Calculated properties

Crystal, Space group, Case, Functional, Remark, Result, experimental value
O3ReSr, C2/m, "(110)-oriented surface, film 15.6 angstroms in thickness", HSE06 hybrid DFT, -, calculated smallest direct gap 1.899 eV, -
LaO4V, I41/a, "neutral La vacancy, 48 atoms per supercell", r²SCAN+D3(BJ), -, calculated widest gap near the Fermi level 2.678 eV; calculated gap between filled and empty levels 0.000 eV, "undoped LaO4V (monoclinic monazite, P21/c): band gap = 3.5 eV (powder)"
TaSn, -, "(001) film, about 11 Å thick", rev-vdW-DF2, -, work function 4.29 eV, -
MgPb2Se3, P-3m1, "substitutional Bi on the Se site (next to 6 Pb), substituted fraction x = 1/12", HSE06 hybrid DFT, doubtful: it includes the strain energy of another functional's geometry, substitution energy 2.57 eV, -
Ge2Pt3, Cmcm, "substitutional Sc on the Ge site (7-fold site), substituted fraction x = 1/12", GGA-PBEsol, -, density of states within about 0.4 eV of the Fermi level 0.387 states/eV per atom, -
Ag7Ga2Mg3, I4/mmm, "neutral Mg vacancy (14-fold site), 24 atoms per supercell", GGA-PBEsol, -, density of states within about 0.4 eV of the Fermi level 0.289 states/eV per atom, -
Ni2P2Sr, I4/mmm, -, r2SCAN meta-GGA, -, lattice constant a 3.886 Å; lattice constant c 11.13 Å; density 5.275 g/cm³; mean distance to the nearest neighbour 2.429 Å; shortest distance between two atoms 2.230 Å, -
In2Se, P63/mmc, -, r²SCAN+SOC, -, volume 27.9 Å³ per atom, -
S5Se5Sn4Ta, Cm, "2D sheet, 2-layer stack", SG4, -, density of states within about 0.2 eV of the Fermi level 0.115 states/eV per atom, -
MgHfPt2Sb2, I-42d, "(110) surface, 4.5 Å film", r2SCAN meta-GGA, -, surface energy 1.24 J/m², -
Zn2In3, P4/mbm, "(101) surface, 12.6 Å film", GGA-PBEsol, -, surface energy 0.58 J/m², -
zeta-Fe2N-type CV2, -, "(001)-oriented surface, film 5.0 angstroms in thickness", HSE06 hybrid DFT, -, density of states within about 0.2 eV of the Fermi level 0.245 states/eV per atom, -
ZrPtSi, P-62m, "(10-10) surface, 9.5 Å film", r2SCAN meta-GGA, -, surface energy 2.11 J/m², -
CdISbSe2, C2/m, "(110)-oriented surface, film 7.9 angstroms in thickness", GGA-PBEsol, -, surface energy 0.22 J/m², -
TiPt, P4/mmm, "(110) surface, 9.8 Å film", PET-MAD-S 1.6 (machine-learned potential), -, surface energy 2.19 J/m², -
CaIrRhSn2, P4/nmm, -, r2SCAN meta-GGA, -, density of states within about 0.2 eV of the Fermi level 0.485 states/eV per atom, -
GeSi5, P21/m, -, SevenNet-0 (machine-learned potential), -, volume 20.9 Å³ per atom, -
Al4Fe3Mn2, P-3m1, "(10-10)-oriented surface, film 3.5 angstroms in thickness", r2SCAN meta-GGA, -, work function 4.10 eV, -
tetragonal WO3, P4/ncc, "Bi substituting for W, 1 in 8", MS-PBEl, doubtful: it includes the strain energy of another functional's geometry, substitution energy 8.10 eV, -
BiNSr3, P63/mmc, "(11-20)-oriented surface, film 14.5 angstroms in thickness", r2SCAN meta-GGA, -, mean distance to the nearest neighbour 2.697 Å; distance between the film's outermost nuclei 13.88 Å; shortest distance between two atoms 2.421 Å, -
AsRhSc, Pnma, "(001)-oriented surface, film 11.2 angstroms in thickness", r2SCAN meta-GGA, -, mean distance to the nearest neighbour 2.560 Å; distance between the film's outermost nuclei 9.942 Å; shortest distance between two atoms 2.397 Å, -
Al5IrNi3Pt, P4mm, -, HSEsol, -, density of states within about 0.2 eV of the Fermi level 0.272 states/eV per atom, -
Au3Rh2Zn4, P-3m1, "(11-20)-oriented surface, film 8.6 angstroms in thickness", HSE06 hybrid DFT, -, work function 4.68 eV, -
Ba3GaO5, I4/mcm, -, r2SCAN meta-GGA, -, density of states within about 0.4 eV of the Fermi level 1.035 states/eV per atom, -
Ge11N12O6Re, P1, -, r²SCAN+rVV10, -, largest spin moment on one atom 0.439 μB, -
PrAu2In, Fm-3m, -, MS0, -, net moment 0.58 μB per atom, -
Sc2Pt3IrGe4, C222, -, TM, -, density of states within about 0.4 eV of the Fermi level 0.447 states/eV per atom, -
CMn2Zn, R-3m, "(11-20)-oriented surface, film 7.0 angstroms in thickness", HISS, -, density of states within about 0.2 eV of the Fermi level 0.262 states/eV per atom; spin polarisation near the Fermi level 2.25 %; largest spin moment on one atom 3.473 μB, -
RbKAg2Cl6, P-1, -, r2SCAN meta-GGA, -, volume 28.6 Å³ per atom, -
Ge3Hf5N, P63/mcm, "neutral C in an interstitial position, vs. pure elements, 36 atoms/cell", optB88-vdW, doubtful: it includes the strain energy of another functional's geometry, defect formation energy 1.71 eV, -
ilmenite-type MgGeO3, R-3, "Ti substituting for Ge, 1 in 8", rSCAN, -, calculated widest gap near the Fermi level 4.166 eV; calculated gap between filled and empty levels 4.166 eV, "undoped MgGeO3 (Pbca): optical gap = 5.68 eV (polycrystal, 295 K, diffuse reflectance)"
Ga3In, I4/mmm, "(100)-oriented surface, film 4.1 angstroms in thickness", HISS, doubtful, work function 4.14 eV, -